{"formula": "HgCdSeTe", "sg": "R3m, rhombohedral", "xc": "PET-OMat-S (machine-learned potential)", "lowest zone-center optical phonon frequency (negative if imaginary) [cm-1]": 27.77}
{"formula": "ZnCdMg4O6", "sg": "P-3m1, trigonal", "xc": "PBEsol", "lowest zone-center optical phonon frequency (negative if imaginary) [cm-1]": 73.11}
{"formula": "Al2Sn2O7", "sg": "C2/m", "xc": "MACE-MPA-0 (machine-learned potential)", "lowest zone-center optical phonon frequency (negative if imaginary) [cm-1]": -169.1}
{"formula": "CsCl-type ScMg", "case": "+2% strain applied along the [110] axis", "xc": "PBEsol", "lowest zone-center optical phonon frequency (negative if imaginary) [cm-1]": 257.2}
{"formula": "GaN", "xc": "PBE", "lowest zone-center optical phonon frequency (negative if imaginary) [cm-1]": 172.2}
{"formula": "Zr2HfSi3C6", "sg": "P31m, trigonal", "xc": "MACE-MPA-0 (machine-learned potential)", "lowest zone-center optical phonon frequency (negative if imaginary) [cm-1]": 85.77}
{"formula": "SnPbSeTe", "sg": "R3m, rhombohedral", "xc": "SevenNet-l3i5 (machine-learned potential)", "lowest zone-center optical phonon frequency (negative if imaginary) [cm-1]": 34.96}
{"formula": "Rb2PtC2", "sg": "P-3m1", "case": "on the lattice of K2PtC2", "xc": "PBE", "lowest zone-center optical phonon frequency (negative if imaginary) [cm-1]": 43.96}
{"formula": "ZnCd2Te3", "sg": "Imm2, orthorhombic", "xc": "MACE-MPA-0 (machine-learned potential)", "lowest zone-center optical phonon frequency (negative if imaginary) [cm-1]": 36.05}
{"formula": "epsilon-FeSi", "sg": "P213", "case": "at 2 GPa", "xc": "PBE", "lowest zone-center optical phonon frequency (negative if imaginary) [cm-1]": 209.2}
{"formula": "C", "case": "free-standing 2D crystal", "xc": "AIREBO (force field)", "lowest zone-center optical phonon frequency (negative if imaginary) [cm-1]": 512.4}
{"formula": "Al2GaP2As", "sg": "Cm, monoclinic", "xc": "SevenNet-0 (machine-learned potential)", "lowest zone-center optical phonon frequency (negative if imaginary) [cm-1]": 68.80}
{"formula": "anatase-type SnO2", "sg": "I41/amd, tetragonal", "case": "+1% strain applied along the [001] axis", "xc": "LDA", "lowest zone-center optical phonon frequency (negative if imaginary) [cm-1]": 148.1, "mean clamped-ion dielectric constant": 4.085, "measured": "unstrained SnO2 (P42/mnm): electronic permittivity = 4.05 (average over crystal directions)"}
{"formula": "InGaAsSb", "sg": "P3m1", "xc": "LDA", "lowest zone-center optical phonon frequency (negative if imaginary) [cm-1]": 34.38}
{"formula": "SrSeS", "sg": "Cc, monoclinic", "case": "fixed BaSeS cell", "xc": "MACE-MPA-0 (machine-learned potential)", "lowest zone-center optical phonon frequency (negative if imaginary) [cm-1]": -26.27}
{"formula": "MgCoO2", "sg": "R-3m", "xc": "PBEsol", "lowest zone-center optical phonon frequency (negative if imaginary) [cm-1]": 222.8}
{"formula": "Al2CuNi", "sg": "P4/mmm, tetragonal", "case": "+1% (100) biaxial strain", "xc": "r2SCAN", "lowest zone-center optical phonon frequency (negative if imaginary) [cm-1]": 152.1}
{"formula": "In3GaPSb2As", "sg": "Pmm2", "xc": "r2SCAN", "lowest zone-center optical phonon frequency (negative if imaginary) [cm-1]": 44.71}
{"formula": "Sn3TiO8", "sg": "Immm, orthorhombic", "case": "-4.5% strain applied along the [100] axis", "xc": "PBE", "lowest zone-center optical phonon frequency (negative if imaginary) [cm-1]": 98.51}
{"formula": "ordered GaP0.25As0.75", "sg": "R3m, rhombohedral", "xc": "GFN1-xTB (tight binding)", "lowest zone-center optical phonon frequency (negative if imaginary) [cm-1]": 42.89}
{"formula": "InTe", "case": "free-standing 2D crystal", "xc": "r2SCAN", "lowest zone-center optical phonon frequency (negative if imaginary) [cm-1]": 29.59}
{"formula": "PbCO4", "sg": "P4/nbm, tetragonal", "xc": "MACE-MPA-0 (machine-learned potential)", "lowest zone-center optical phonon frequency (negative if imaginary) [cm-1]": 30.21}
{"formula": "SnGeO4", "sg": "Cmmm", "case": "-1% biaxial strain in the (001) plane", "xc": "PBEsol", "lowest zone-center optical phonon frequency (negative if imaginary) [cm-1]": 108.8}
{"formula": "L10 CuAu", "case": "-1% (001) biaxial strain", "xc": "PBEsol", "lowest zone-center optical phonon frequency (negative if imaginary) [cm-1]": 139.0}
{"formula": "AlInAsP", "sg": "R3m, rhombohedral", "xc": "SevenNet-l3i5 (machine-learned potential)", "lowest zone-center optical phonon frequency (negative if imaginary) [cm-1]": 77.68}
{"formula": "PbC2SiO8", "sg": "P3m1", "xc": "SevenNet-0 (machine-learned potential)", "lowest zone-center optical phonon frequency (negative if imaginary) [cm-1]": -752.4}
{"formula": "Sc2Te3", "case": "free-standing 2D crystal, -1% uniaxial strain along the shortest lattice vector", "xc": "PET-MAD-S 1.6 (machine-learned potential)", "lowest zone-center optical phonon frequency (negative if imaginary) [cm-1]": 46.89}
{"formula": "PtZrS4", "case": "free-standing 2D crystal, in-plane uniaxial ε = +2%, ⊥ shortest lattice translation, other dimensions kept constant", "xc": "GFN1-xTB (tight binding)", "lowest zone-center optical phonon frequency (negative if imaginary) [cm-1]": 33.18}
{"formula": "SnMg4SiO8", "sg": "P3m1, trigonal", "case": "fixed Mg4GeSiO8 cell", "xc": "PBEsol", "lowest zone-center optical phonon frequency (negative if imaginary) [cm-1]": 99.31, "mean clamped-ion dielectric constant": 3.228, "zero-frequency electronic refractive index (directional average)": 1.797, "birefringence Δn (ne − no)": 0.051}
{"formula": "ordered Ge0.25Si0.75", "sg": "P21/m, monoclinic", "xc": "PBE", "lowest zone-center optical phonon frequency (negative if imaginary) [cm-1]": 71.65}
{"formula": "vacancy-ordered double perovskite SnCs2Cl6", "sg": "Fm-3m, cubic", "xc": "PBE", "lowest zone-center optical phonon frequency (negative if imaginary) [cm-1]": 40.35}
{"formula": "ordered AlP0.25As0.75", "sg": "Amm2, orthorhombic", "xc": "PET-MAD-S 1.6 (machine-learned potential)", "lowest zone-center optical phonon frequency (negative if imaginary) [cm-1]": 75.91}